Computed values

crystal  space group  case  functional  remark  calculated energy gap [eV]  lab value
(110) Hf5Ru4Zn surface  P4/mmm  film thickness 9.1 Å  DFT (r2SCAN)  -  0.00  -
WB2  R-3m  -  HISS+SOC  -  0.00  WB2 (P63/mmc): band gap = 0 eV (metallic, no gap)
YbPd2  Fd-3m  -  hybrid DFT (HSE06)  4f levels left out  0.00  -
(100) SnS surface  I4/m  film thickness 16.6 Å  HISS  -  1.97  bulk SnS (orthorhombic, Pnma): band gap = 1.08 eV (single crystal, 300 K, indirect, optical absorption)
TaAgS2  P63/mmc  -  DFT (LDA)  -  0.00  -
Ta3In2Se6  R32  (10-11) surface, 15.1 Å film  DFT (LDA)  -  0.00  -
Pb2SnSSe2  Imm2  (100) surface, 8.5 Å film  MS-PBEl  -  1.03  -
(110) Ru3RhAl4 surface  P4/mmm  film thickness 4.2 Å  DFT (PBEsol)  -  0.00  -
(110) TlInF3 surface  C2/m  film thickness 8.4 Å  HISS  -  4.23  -
Li4Ba2Cd4SiGe3  Cm  -  DFT (PBEsol)  -  0.00  -
Ni3Bi2Te2  -  slab model of the (001) surface, approximately 12 Å thick, indexed in the ordered unit cell, with P on the outermost Bi sites  HISS  -  0.00  -
(100) Ca2Au2Al surface  C2/c  film thickness 19.7 Å  DFT (PBEsol)  -  0.00  -
(001) Al12Si surface  Im-3  film thickness 7.6 Å  r²SCAN+D3(BJ)  -  0.00  -
ScRhAs  Pnma  (001) surface, 7.5 Å film  DFT (PBEsol)  -  0.00  -
stibnite-type Bi2S3  -  -  HSE06+D3  -  2.11  band gap = 1.3 eV (orthorhombic)
PtNi8  I4/mmm  (110) surface, 10.6 Å film  hybrid DFT (HSE06)  -  0.00  -
CaMgAgAu4  I-4m2  -  rVV10  -  0.00  -
Sn2Ge3Te5  Cm  (010) surface, 4.3 Å film  hybrid DFT (HSE06)  -  0.81  -
Ta3NbIr8  P1  -  OFR2  -  0.00  -
Li6SnSi2F18  P3  -  GW (G₀W₀@HSE06)  -  11.93  -
TiRhP  F-43m  -  hybrid DFT (HSE06)  -  1.71  -
KAuCl2  C2/m  -  HISS  -  5.62  -
W2STe3  Pm  free-standing 2D crystal, number of layers: 1  r²SCAN+D3(BJ)  doubtful: the gap is so narrow that the bands may be crossed or inverted  0.10  -
RuFeRhGa  F-43m  (110) surface, 6.3 Å film  hybrid DFT (HSE06)  -  0.00  -